HSE06 run on monoclinic Al6AsPS4 in C2/m finished: mean atomic volume = 17 Å3/atom
PBEsol run on triclinic GaPS2TeSe in P1 finished: mean atomic volume = 25 Å3/atom
HSE06 run on orthorhombic Hf3Ti3Mo2WCu3 in Imm2 finished: mean atomic volume = 16 Å3/atom
MACE-MPA-0 (machine-learned potential) run on L12 trinickel silicide finished: mean atomic volume = 11 Å3/atom
PBEsol run on monoclinic K4HClBr2 in P2/m finished: mean atomic volume = 31 Å3/atom
r2SCAN run on tetragonal Hg2SeTe in I-42d (remark: doubtful: two programs disagree under PBEsol) finished: mean atomic volume = 32 Å3/atom
LDA run on In2AlGaTe2Se2 in P1 finished: mean atomic volume = 27 Å3/atom
PBEsol run on In5AlN6 in Cmmm finished: mean atomic volume = 12 Å3/atom
PBEsol run on TaIr3Al2 in P4/mmm finished: mean atomic volume = 14 Å3/atom
BEEF-vdW run on α-silver gallate finished: mean atomic volume = 13 Å3/atom [observed: AgGaO2 (Pna21): volume 13.59 Å³/atom (293 K, diffraction)]
MACE-MPA-0 (machine-learned potential) run on tetragonal CaIn4Zn2 in I4/mmm finished: mean atomic volume = 24 Å3/atom
r2SCAN run on tetragonal Zr2AuZn in I4/mmm finished: mean atomic volume = 19 Å3/atom
HISS run on orthorhombic Ag2FeBr4 in Cmmm finished: mean atomic volume = 27 Å3/atom
LDA run on monoclinic Pb5Se4Te in C2/m finished: mean atomic volume = 28 Å3/atom
MACE-MPA-0 (machine-learned potential) run on monoclinic LuAlTa2O8 in P2/m finished: mean atomic volume = 12 Å3/atom
r2SCAN run on full-Heusler NbFe2Al in Fm-3m, -2% biaxial strain in the (110) plane finished: mean atomic volume = 12 Å3/atom
r2SCAN+rVV10 run on trigonal Sn3Ge2S10 in P-3m1 finished: mean atomic volume = 22 Å3/atom
OFR2 run on hexagonal Na2Cu2SeTe in P-6m2 finished: mean atomic volume = 21 Å3/atom
r2SCAN run on tetragonal CGe2Si5 in I-42m finished: mean atomic volume = 18 Å3/atom
PBEsol run on Cu2Ga2Se3S in C2, at 4 GPa finished: mean atomic volume = 20 Å3/atom
PET-MAD-S 1.6 (machine-learned potential) run on cubic trisodium antimonide, (001) plane strained biaxially by +1.5% finished: mean atomic volume = 26 Å3/atom [observed: unstrained Na3Sb (P63/mmc): volume 29.48 Å³/atom (diffraction)]
r2SCAN run on rhombohedral W2NiAl3 in R-3m, -4.5% uniaxial strain parallel to [0001] finished: mean atomic volume = 13 Å3/atom
PBEsol run on cubic Sr3GaO in Pm-3m finished: mean atomic volume = 26 Å3/atom
HSE06 run on orthorhombic cobalt monosilicide in Pnma finished: mean atomic volume = 11 Å3/atom
PBEsol run on rhombohedral Sn3Pb6Si in R3m finished: mean atomic volume = 37 Å3/atom
PET-OMat-S (machine-learned potential) run on tetragonal Ti8NbVCo2 in I4/mmm (remark: doubtful: it relaxed to a cell whose proportions differ from the given one's by over 8%) finished: mean atomic volume = 16 Å3/atom
LDA run on trigonal tribarium diphosphide in P-3m1 finished: mean atomic volume = 33 Å3/atom
LDA run on rhombohedral Li4SrAs2 in R-3m finished: mean atomic volume = 18 Å3/atom
PBEsol run on MgHfO3 in R32 finished: mean atomic volume = 12 Å3/atom
r2SCAN run on tetragonal niobium monoarsenide in I41md finished: mean atomic volume = 18 Å3/atom [observed: volume 17.39 Å³/atom (diffraction)]
r2SCAN run on cubic aluminium arsenide, (001) plane strained biaxially by -0.75% finished: mean atomic volume = 23 Å3/atom [observed: unstrained AlAs (F-43m): volume 22.67 Å³/atom (diffraction)]
r2SCAN0+SOC run on AlIn2AuO6 in P-1 finished: mean atomic volume = 11 Å3/atom